Calculated properties

1. ferroelectric orthorhombic hafnium dioxide: hybrid DFT (HSE06) CBM effective mass 1.74 m_e
2. Ta4InC2As (P-6m2): PET-OMat-S (machine-learned potential) (remark: without LO-TO splitting) highest optical phonon frequency at Γ 653 cm^-1
3. double perovskite YNaCs<sub>2</sub>Br<sub>6</sub>: BLYP (remark: doubtful) CBM effective mass 1.64 m_e
4. teepleite (Na<sub>2</sub>H<sub>4</sub>BO<sub>4</sub>Cl): DD-r²SCANH calculated energy band gap 9.33 eV
5. ZrMoGaC (P3m1): DFT (r2SCAN) volume 14.9 Å3/atom
6. Sn<sub>4</sub>VTe<sub>10</sub> (P-3m1, #164): rVV10 total magnetic moment per atom 0.12 μB/atom
7. LaIrAs (I41md), -1.5% uniaxial strain along [100]: optB88-vdW (remark: doubtful: the average over energy may be far from the value at the Fermi level itself, and can even change the other way) density of states N(E) averaged over approximately E<sub>F</sub> ± 0.2 eV 0.566 states/eV per atom
8. IrPbTe4 (P2/m): r²SCAN+rVV10 formation energy per atom -0.22 eV atom⁻¹
9. CdSc2Zr (P4/mmm), +2.25% biaxial strain in the (001) plane: WC density of states N(E) averaged over approximately E<sub>F</sub> ± 0.2 eV 1.032 states/eV per atom, Fermi-surface average of v<sub>F</sub> 2.353 10⁵ m/s
10. C8H6S2 (P21/c): HSE06+D3 a-axis lattice constant 8.515 Å, unit-cell edge length b 5.816 Å, c lattice constant 8.224 Å, crystal density 1.440 g/cm3, average nearest-neighbor distance ⟨d<sub>NN</sub>⟩ 1.195 Å, β (conventional cell) 109.7 deg; vs observed: a = 7.734, b = 5.729, c = 8.933 Å (single crystal, 133 K, single-crystal X-ray diffraction, on the paper's own axes)
11. Fe<sub>5</sub>ZrSc<sub>4</sub> (P4/mmm, #123), at 2 GPa: r²SCAN+rVV10 spin polarization around the Fermi energy -57.72 %, maximum site-projected spin moment 2.555 μB
12. RuAlTi (Pmma, #51): r²SCAN+D3(BJ)-ATM volume 14.9 Å3/atom
13. TiPb<sub>2</sub>O<sub>3</sub>F<sub>2</sub> (P4/nmm, #129): vdW-DF-C09 calculated energy band gap 2.36 eV
14. BaCsAs (P-62m, #189): DFT (r2SCAN) CBM effective mass 0.22 m_e
15. Cr<sub>2</sub>B<sub>3</sub> (Cmcm, #63): DFT (r2SCAN) density of states N(E) averaged over approximately E<sub>F</sub> ± 0.2 eV 0.572 states/eV per atom, Hill shear modulus 217.8 GPa, E<sub>Hill</sub> 530.1 GPa, ν<sub>VRH</sub> 0.217, longitudinal wave speed c<sub>L</sub> in a polycrystal 10.13 km/s, transverse acoustic velocity v<sub>T</sub> in polycrystalline form 6.090 km/s
16. Al<sub>5</sub>CuMn<sub>2</sub> (Amm2, #38): DFT (r2SCAN) (remark: doubtful: it includes the strain energy of another functional's geometry) formation energy per atom -0.20 eV atom⁻¹